* gamma-TiH (space group #131): PBEsol volume 9.7 Å³ per atom
* Cd3HgSTe3 (space group #6), biaxially strained by -0.5% in the (100) plane: Stillinger-Weber (force field) volume 31.3 Å³ per atom
* ordered Ga0.75Al0.25N (space group #215), biaxially strained by -1% in the (001) plane: PET-OMat-S (machine-learned potential) volume 11.3 Å³ per atom
* ZnO (space group #216): LDA volume 11.2 Å³ per atom [lab value: ZnO (P63mc): volume 11.90 Å³/atom (298 K, diffraction)]
* orthorhombic tridymite (SiO2) (space group #20): non-SCC DFTB (tight binding) volume 13.9 Å³ per atom [lab value: volume 15.08 Å³/atom (diffraction)]
* Ti2S3Se (space group P3m1): LDA volume 18.4 Å³ per atom
* TiSiO4 (space group P2/c): PBEsol volume 9.9 Å³ per atom
* Si2GeP4 (space group #11): r2SCAN volume 22.1 Å³ per atom
* Cr3Mn3Zn2C2 (space group #115): SevenNet-0 (machine-learned potential) volume 11.5 Å³ per atom
* AlAg (space group #12), biaxially strained by +0.5% in the (100) plane: EAM (force field) volume 16.8 Å³ per atom [lab value: unstrained AlAg (R-3m): volume 17.18 Å³/atom (diffraction)]
* ordered Ta0.5Nb0.5N (space group #51), +0.5% strain applied along the [010] axis: r2SCAN volume 10.7 Å³ per atom
* Cs2AgSbBr6 double perovskite: SevenNet-l3i5 (machine-learned potential) volume 36.7 Å³ per atom
* RhGe (space group Pnma): MACE-MPA-0 (machine-learned potential) volume 15.5 Å³ per atom [lab value: volume 15.01 Å³/atom (diffraction)]
* KScZr2O6 (space group Amm2): r2SCAN volume 14.1 Å³ per atom
* BaPbTi2O6 (space group #107): PBE volume 14.2 Å³ per atom
* BaSrZr2O6 (space group P4/mmm), -4.5% biaxial strain in the (001) plane: SevenNet-0 (machine-learned potential) volume 14.2 Å³ per atom
* NbN (space group #189): PBE volume 11.5 Å³ per atom [lab value: NbN (Fm-3m): volume 10.50 Å³/atom (diffraction)]
* fluorite ZrO2: WC volume 10.9 Å³ per atom [lab value: volume 11.34 Å³/atom (diffraction)]
* MgSnSSe (space group #160): LDA volume 22.1 Å³ per atom
* LiSiNO (space group Pca21), -1.2% uniaxial strain along [010]: r2SCAN+D3(BJ)-ATM volume 9.6 Å³ per atom
* InAlO3 (space group #8): MACE-MPA-0+D3(BJ) (machine-learned potential) volume 11.5 Å³ per atom
* HgCdSTe (space group #160), under 1 GPa pressure: PBEsol volume 28.9 Å³ per atom
* HfSi2O6 (space group C222): PBE volume 17.2 Å³ per atom
* Zn2PI (space group P-6m2), at 0.5 GPa: r2SCAN volume 21.1 Å³ per atom